With r2SCAN, of the electrons alone, at long wavelengths, we obtain for BiSbTeS2 (space group R3m) a birefringence of 1.112 and a refractive index of 4.140. Calculations on SnC2O4 (space group C2/c) with r2SCAN, of the electrons alone, at long wavelengths yield a birefringence of 0.159 and a refractive index of 1.838. With r2SCAN, of the electrons alone, we obtain for PbMgSe2 (space group P3m1) a birefringence of 0.121 and a refractive index of 2.639. Calculations on SiOSe (space group Cmc21) with r2SCAN, of the electrons alone yield a birefringence of 0.514 and a refractive index of 1.972. With r2SCAN, of the electrons alone, at long wavelengths, we obtain for LiAuS (space group Cmcm) a birefringence of 0.775. Calculations on TlC2O2 (space group C2/m) with r2SCAN, of the electrons alone yield a birefringence of 0.485 and a refractive index of 2.147. Calculations on NaTl3Th2Te6 (space group C2/m) with r2SCAN, of the electrons alone, at long wavelengths yield a birefringence of 0.150 and a refractive index of 2.903. Calculations on Na3PaTe4 (space group I-43m) with r2SCAN, of the electrons alone, at long wavelengths yield a birefringence of 0.000 and a refractive index of 3.369. With r2SCAN, of the electrons alone, at long wavelengths, we obtain for Al2TeSe4 (space group I4/m) a birefringence of 0.638 and a refractive index of 2.827. With r2SCAN, of the electrons alone, at long wavelengths, we obtain for LiCuS (space group Cmcm) a birefringence of 0.290. With r2SCAN, of the electrons alone, at long wavelengths, we obtain for NaAlSiO4 (space group P21/c) a birefringence of 0.024 and a refractive index of 1.504. In experiments on NaAlSiO4 (nepheline, P63), the size of the birefringence is 0.004. In experiments on NaAlSiO4 (nephelite, P63), the refractive index is 1.537 (at 589 nm, single value). With r2SCAN, of the electrons alone, at long wavelengths, we obtain for CaPdTe (space group F-43m) a birefringence of 0.000 and a refractive index of 3.316. With HSE06, of the electrons alone, at long wavelengths, we obtain for beryllium diphosphide (space group I41/amd) a birefringence of 0.065 and a refractive index of 3.120. With HSE06, of the electrons alone, at long wavelengths, we obtain for perovskite KMgF3 (space group Pm-3m) a birefringence of 0.000 and a refractive index of 1.410. As measured, it has a refractive index of 1.404 (powder, at 589 nm, grain immersion). With r2SCAN, of the electrons alone, we obtain for ZnThN2 (space group R-3m) a birefringence of 0.088 and a refractive index of 2.478. With r2SCAN, of the electrons alone, at long wavelengths, we obtain for Rb2HgTe2 (space group Ibam) a birefringence of 0.351 and a refractive index of 2.233.